[HSE06+D3(BJ)] Sr2SnI6 (space group C2/m), -1.5% (001) biaxial strain (remark: without LO-TO splitting): highest-frequency Γ mode without LO–TO splitting = 154 1/cm
[PBEsol] CaRh3InGe (space group P-6m2): incompressibility = 131 GPa
[PBEsol] ZrNbSb (space group I4/mmm): single-crystal elastic constant C33 = 264.8 GPa, single-crystal elastic constant C44 = 36.21 GPa, VRH Poisson's ratio = 0.362
[HSE06] NbRuMo4 (space group Cmmm): DOS within ~0.2 eV of E_F = 0.625 states/eV per atom
[PBEsol] VRe2 (space group I4/mmm): min. optical phonon freq. at Γ (imag. as negative) = 150.0 1/cm
[PBEsol+DMFT] MnTiF6 (space group Fm-3m), +2% strain along the [111] axis, no transverse cell relaxation: computed E_gap = 4.70 eV
[r²SCAN] monoclinic wolframite ScNbO4, cell parameters taken from InNbO4: average nearest-neighbor distance = 1.958 Å, ⟨d_NN⟩ (Sc site, 6-fold coordination) = 2.154 Å
[r²SCAN] TiNbGaAl (space group Pmmm), -1% biaxial strain in the (100) plane (remark: without LO-TO splitting): highest-frequency Γ mode without LO–TO splitting = 339 1/cm
[rVV10] Hf2TeSe (space group Imma): formation energy per atom = -0.77 eV per atom
[LDA] Sc4GaN5 (space group Immm) (remark: doubtful: the gap is so narrow that the bands may be inverted): directionally averaged hole effective mass (harmonic mean) = 0.396 mₑ
[PBEsol] CsKSbF6 (space group P3m1): min. optical phonon freq. at Γ (imag. as negative) = 30.11 1/cm
[r²SCAN] orthorhombic InVO4, +1.6% strain along the [100] axis, no transverse cell relaxation: min. optical phonon freq. at Γ (imag. as negative) = 107.7 1/cm, average electronic part of the relative permittivity = 3.863, polarization-averaged long-wavelength refractive index = 1.965
[BEEF-vdW] YLuH4S4Cl2 (space group Pm) (remark: doubtful): directionally averaged hole effective mass (harmonic mean) = 0.961 mₑ
[AM05] Zr2Co2Ag (space group C2/m): DOS within ~0.4 eV of E_F = 0.925 states/eV per atom, spin polarization near the Fermi level = -2.38 %, highest spin moment of any atom = 0.273 μB
[r²SCAN+SOC] TaGe2 (space group P6222): volume per atom = 16.0 Å3/atom; vs expt.: volume 15.79 Å³/atom (diffraction)
[HSE06] CrMnAl (space group I4mm): min. optical phonon freq. at Γ (imag. as negative) = 255.5 1/cm